With PBEsol+D3(BJ), we obtain for Cs2Rb2HFBr2 (space group #10) (remark: doubtful: it includes the strain energy of another functional's geometry) a mixing enthalpy with respect to P2/m Rb4HFBr2 and P2/m Cs4HFBr2 of 13.25 meV/atom.
With HSE12+SOC, we obtain for Pt2Ge (space group P63/mmc) (remark: without LO-TO splitting) a highest-frequency Γ mode without LO–TO splitting of 260 cm-1.
With r2SCAN+rVV10, we obtain for Ta2V3Ni (space group #166) a calculated energy band gap of 0.0 eV.
Calculations on CdSiBi2 (space group #122) (+1% strain applied along the [100] axis) with PET-OMat-S (machine-learned potential) yield an energy difference ΔE with respect to the unstrained lattice of 0.258 meV/atom and a stress along the uniaxial loading direction (positive for tension) of 0.219 GPa.
Calculations on Zr2AgAuZn2 (space group P-6m2) (at 5 GPa) with DFT-PBEsol yield an average volume per atom of 17 Å³/atom.
With LDA (VWN), we obtain for half-Heusler LuNiSb a calculated energy band gap of 0.2 eV.
With DFT-HSE06, we obtain for In2Al3N5 (space group I-4m2) a calculated direct band gap of 2.638 eV.
With DFT-r2SCAN, we obtain for K4Na2Li2Te3Se (space group Fmm2) a calculated energy band gap of 2.8 eV.
Calculations on ScSb2Se4Br (space group #12) with SevenNet-l3i5 (machine-learned potential) yield a Voigt–Reuss–Hill shear modulus of 10.57 GPa, a Young's modulus E in the Hill approximation of 27.18 GPa, a maximum zone-centre phonon frequency ω_max of the modelled cell of 226.6 cm-1, a ν (Hill average) of 0.285, a longitudinal wave speed c_L in a polycrystal of 2.652 km/s and a S-wave velocity of the polycrystalline material of 1.454 km/s.
Calculations on Nb3Cr (space group #123) with DFT-HSE06 yield an average volume per atom of 16 Å³/atom.
Calculations on AlZrSiN (space group #186) with DFT-PBEsol yield a calculated energy band gap of 0.0 eV.
Calculations on Ta4Ni3 (space group #191) with PET-OMat-S (machine-learned potential) yield a bulk modulus B_0 of 199 GPa.
With DFT-HSE06, we obtain for Li2YLuS4 (space group #119) a calculated energy band gap of 2.9 eV.
Calculations on Ag2SiSe3 (space group P21/c) with r2SCAN50 yield a calculated energy band gap of 4.3 eV.
Calculations on Y2VPt3 (space group #166) with DFT-HSE06 yield a near-Fermi-level density of states (DOS, window half-width ≈ 0.2 eV) of 0.380 states/eV per atom, a DOS spin polarization near E_F of 37.05 % and a maximum atom-resolved spin moment of 2.382 μB.
With DFT-r2SCAN, we obtain for TiNb2C2 (space group #71) a unit-cell parameter a of 3.140 Å, a cell parameter along the b axis of 4.395 Å, a c of 9.349 Å, a density of 6.633 g cm⁻³ and a mean distance to the closest neighbouring atom of 2.158 Å.
Calculations on MgZrPbO5 (space group P-1) with DFT-r2SCAN yield an ε(0) of 24.
With LAK, we obtain for Mg6CuZn (space group #139) an average volume per atom of 19 Å³/atom.
Calculations on titanite-type CaSi2O5 with TM (remark: doubtful: it includes the strain energy of another functional's geometry) yield a formation enthalpy of -3.0 eV atom⁻¹. Measurements on CaSi2O5 (P-1) find a formation enthalpy of -2483 kJ/mol (by high-temperature oxide melt calorimetry).
Calculations on MgSc2GeO6 (space group P-3m1) (-1.6% biaxial strain in the (0001) plane) with LDA+SOC yield an average volume per atom of 11 Å³/atom.
Calculations on Cs2NaNbSe4 (space group #121) with DFT-HSE06 yield a calculated direct band gap of 2.646 eV and a hole conductivity effective mass (directional harmonic mean) of 1.331 m_0.
With DFT-r2SCAN, we obtain for AlGa3N3As (space group Cm) a frequency of the lowest Γ-point optical mode (negative values denote imaginary frequencies) of 86.19 cm-1.
With DFT-r2SCAN, we obtain for Ag3Cu2 (space group #69) an average volume per atom of 15 Å³/atom.
With r2SCAN+D4, we obtain for AlCu (space group P6/mmm) (+1.2% uniaxial strain along [1-100]) a calculated energy band gap of 0.0 eV. In the lab, unstrained AlCu (C2/m) shows a band gap of 0 eV (metallic, no gap).